Simulation summary

* alpha-cristobalite silicon dioxide: HSE06@PBE calculated widest gap near the Fermi level 7.429 eV, calculated gap between filled and empty levels 7.429 eV [experimental value: SiO2 (P3221): optical gap = 8.5 eV (the onset of absorption, not the exciton's peak, at 80 K, by optical absorption, on a single crystal)]
* Hf1 O8 Si1 Ti1 Zr1 (#119): PBE transverse speed of sound in a polycrystal 3.636 km/s, elastic Debye temperature 534.1 K
* Ag (elemental silver), substitutional Li, 12.5% Li-doped: PBEsol density of states within about 0.4 eV of the Fermi level 0.295 states/eV per atom
* Pt1 S4 Zr1 (#156), Bi at the Zr position, 1 of 4 replaced: PBE+D3(BJ) lattice constant a 3.644 Å, lattice constant c 10.62 Å, mean distance from the doped site to its 6 nearest neighbours 2.702 Å, change in volume per atom -0.065 %
* Al2 As3 In4 P3 (#8): TPSS volume 26 Å³ per atom
* KNa2Nb3S9 (P3m1): PBE density 3.037 g/cm³, mean distance to the nearest neighbour 2.467 Å, lattice constant a 6.879 Å, lattice constant c 8.706 Å, mean distance from K to its 12 nearest neighbours 3.485 Å, mean distance from Na to its 12 nearest neighbours 3.490 Å
* Si5 Sn1 (#44): PBEsol transverse speed of sound in a polycrystal 4.000 km/s, elastic Debye temperature 470.4 K
* wurtzite CdS (P63mc), Al substituting for Cd, 1 in 18: PBEsol+D3(BJ) (remark: doubtful: it includes the strain energy of another functional's geometry) substitution energy 0.0 eV
* (0 1 0)-oriented Ni1 Sc1 Si1 surface (#62), 6.0 Å thick film: PBE work function 4.2 eV
* (1 1 0)-oriented alpha-elemental iron surface, 9.8 Å thick film: PBE net moment 2.2 μB per atom
* (1 0 0)-oriented tetragonal strontium magnesium tungstate surface, 11.1 Å thick film: PBEsol mean distance to the nearest neighbour 2.004 Å, distance between the film's outermost nuclei 10.62 Å, shortest distance between two atoms 1.810 Å
* Al1 As1 Ga1 P1 (#160), neutral antisite As on the Al sublattice, 28-atom supercell, referenced to the pure elements: LDA (remark: doubtful: it includes the strain energy of another functional's geometry) defect formation energy 2.6 eV
* C4 Si3 Ta1 (#156): PBEsol volume 11 Å³ per atom
* Ge2 Si1 (#156), As at the Si position (site 1 of 2), biaxially strained by +4.5% in the (0001) plane ({111} in cubic notation), substituted fraction 1/8: PW91 (remark: doubtful: it includes the strain energy of another functional's geometry) substitution energy 0.2 eV
* As2 Nb1 O10 Ta1 (#26): SevenNet-0+D3(BJ) (machine-learned potential) highest zone-centre vibration of the computed cell 1048 cm⁻¹, energy of mixing from TaAsO5 and NbAsO5 in the Pnma structure 0.040 meV/atom
* (1 0 0)-oriented MnP-type nickel monosilicide surface, 10.2 Å thick film: RPBE surface energy 2.0 J/m²